Computed values

TASK gives ZnInGaSe4 in I-4 a calculated band-gap energy of 2.52 eV. HSE06 predicts that Cu2MgGeTe4 in I-4 has a calculated band-gap energy of 0.64 eV. HSE06 predicts that Rb2HfO3 in Cmcm has a calculated band-gap energy of 5.05 eV. HSE06 gives IrSbS in Pca21, orthorhombic a calculated band-gap energy of 1.71 eV. DD-RSH-CAM gives MgAl10O16 in R3m, rhombohedral a calculated band-gap energy of 8.72 eV. HSE06 predicts that NdBiO2Cl2 in P4mm, tetragonal (remark: 4f levels left out) has a calculated band-gap energy of 3.66 eV. HSE06 predicts that Ba7ZrN6 in Pbcn, orthorhombic has a calculated band-gap energy of 2.09 eV. HSE06 predicts that AgCuHgSiS4 in Pc, monoclinic has a calculated band-gap energy of 1.97 eV. HSE06 gives Mg2GeO4 in Fd-3m, cubic a calculated band-gap energy of 5.22 eV. As measured, Mg2GeO4 (spinel, Fd-3m) has an optical gap of 5.1 eV (film, spectroscopic ellipsometry). HSE06 gives SrCu2GeS4 in P3221 a calculated band-gap energy of 2.39 eV. When SrCu2GeS4 (trigonal) is measured, the band gap is 2.8 eV. HSE06 gives K2Hf2S5 in C2/m, monoclinic a calculated band-gap energy of 1.93 eV. HSE06 predicts that LaGeBO5 stillwellite in P31, trigonal has a calculated band-gap energy of 6.13 eV. HSE06 gives Na2Cu2HfS4 in C2/m a calculated band-gap energy of 0.92 eV. HSE06 gives WSeCl3 in C2/m, monoclinic a calculated band-gap energy of 2.42 eV. PBE0 gives α-SrSiO3 in C2/c, monoclinic a calculated band-gap energy of 7.16 eV. TASK predicts that CuCd2BS4 in I-4, tetragonal has a calculated band-gap energy of 2.07 eV. TASK gives LiGaS2 in Pna21, orthorhombic a calculated band-gap energy of 4.61 eV. Experiment gives it a band gap of 4.15 eV. HSE06 gives rhombohedral PbNb2O6 in R3m, rhombohedral a calculated band-gap energy of 3.97 eV. HSE06 predicts that CaAs in P-62m, hexagonal has a calculated band-gap energy of 0.37 eV. HSE06 gives Cu(NH3)2(C2N3)2 in P21/c, monoclinic a calculated band-gap energy of 3.87 eV. HSE06 predicts that SrZn2O3 in Cmc21, orthorhombic has a calculated band-gap energy of 3.31 eV. HSE06 gives sillimanite (Al2SiO5) in Pnma, orthorhombic a calculated band-gap energy of 7.11 eV. In the lab, it shows a band gap of 9.1 eV (single crystal, XPS valence edge plus core-level electron energy loss onset). DD-r2SCANH with spin-orbit coupling gives brownmillerite Ba2In2O5 a calculated band-gap energy of 3.09 eV. In experiments on Ba2In2O5 (Ima2), the optical gap is 2.94 eV (at an unstated temperature, by diffuse reflectance spectroscopy, on a polycrystal). r²SCAN predicts that Sc3IrO in Cmcm, orthorhombic has a calculated band-gap energy of 0.00 eV.